Simulation summary

orthorhombic Sr4MgZn3Ge4 in Pmm2 was studied in PBEsol, where its cell volume per atom equals 24.4 Å³/atom.

Within PET-OMAD-S+D3(BJ) (machine-learned potential), pyrite-type SiN2 (+2.4% biaxial strain in the (001) plane) is found to have a cell volume per atom of 7.5 Å³/atom.

chalcopyrite ZnSnAs2 in I-42d (+2.4% uniaxial strain along [110]) was studied in HSE06, where its mean transverse normal strain equals -0.578 %.

trigonal BaSrCo4O8 in P-3 (+3% uniaxial strain along [0001], other dimensions held) was studied in PBEsol, where its largest local spin magnetic moment μ_spin equals 2.067 μB, its strain energy equals 5.233 meV atom⁻¹ and its uniaxial stress σ (positive in tension) equals 4.095 GPa.

In experiments on unstrained Si (Fd-3m), the hole mass is 0.537 m_e. hexagonal diamond Si (+1.5% shear strain between [11-20] and [0001]) was studied in mBJ, where its mh* (harmonic average over directions) equals 0.306 m₀.

Experimentally, unstrained CoFe (Pm-3m) has a volume of 11.66 Å³/atom (diffraction). B2 CoFe in Pm-3m (+0.8% uniaxial strain along [001]) was studied in rVV10, where its cell volume per atom equals 11.7 Å³/atom.

cubic BaPb3 in Pm-3m was studied in PBEsol (remark: doubtful), where its N(E) within ~0.2 eV of EF equals 0.317 states/eV per atom and its mean carrier speed at the Fermi energy equals 4.644 10⁵ m/s.

Within r2SCAN, orthorhombic MgCu2ZnO4 in Pmm2 (Pmm2 order with 100% unlike pairs) is found to have a cell volume per atom of 10.8 Å³/atom.

Within RPA@r²SCAN, orthorhombic CrNi3 in Pmmn (remark: doubtful: it includes the strain energy of another functional's geometry) is found to have a formation energy from the elements of 0.02 eV atom⁻¹.

Mo4AuGeC2 in P-6m2 (-0.8% uniaxial strain along [11-20]) was studied in LDA, where its N(E) within ~0.2 eV of EF equals 0.567 states/eV per atom.

Within rSCAN, rhombohedral CrGaB2O6 in R-3 is found to have a net spin moment of 0.30 μ_B/atom.

orthorhombic TiFePb in Cmcm was studied in v2-sregTM, where its N(E) within ~0.4 eV of EF equals 1.000 states/eV per atom and its largest local spin magnetic moment μ_spin equals 1.668 μB.

Within N12-SX, tetragonal Ca2ZrS2Se2 in I4/mmm is found to have a calculated band-gap energy of 0.66 eV.

Measurements on InSb (F-43m) find a volume of 33.98 Å³/atom (diffraction). Within PET-MAD-S 1.6 (machine-learned potential), InSb is found to have a cell volume per atom of 35.0 Å³/atom.

Within r²SCAN+D3(BJ), orthorhombic Ga2Te3 in Fmm2 is found to have a N(E) within ~0.2 eV of EF of 0.430 states/eV per atom.

Within r²SCAN+SOC, Sr6IrO in P-31m (-0.8% uniaxial strain along [0001]) is found to have a cell volume per atom of 40.1 Å³/atom.

orthorhombic V3GaN in Cmcm was studied in PBEsol, where its N(E) within ~0.2 eV of EF equals 0.833 states/eV per atom.

hexagonal Mg4AlGaO7 in P63/mmc was studied in r2SCAN, where its mh* (harmonic average over directions) equals 5.835 m₀.

monoclinic In5P2As2Sb in C2 was studied in PBEsol, where its bulk modulus K equals 56 GPa.

Within HSE12s, monoclinic MgV2P2O10 in C2/m (+2% uniaxial strain along [010]) is found to have a net spin moment of 0.13 μ_B/atom.

Within HSE06, NiCuAl2 in Cmme is found to have a wavenumber of the lowest-lying optical phonon at the Brillouin zone centre (negative if imaginary) of 103.3 1/cm.

In experiments on ZrO2 (P21/c), the volume is 11.72 Å³/atom (diffraction). anatase-type ZrO2 was studied in r2SCAN, where its cell volume per atom equals 14.4 Å³/atom.

orthorhombic AgScSe2 in Ama2 was studied in r2SCAN, where its cell volume per atom equals 27.7 Å³/atom.

Within PBEsol+SOC, tetragonal OsPd8 in I4/mmm is found to have a net spin moment of 0.03 μ_B/atom.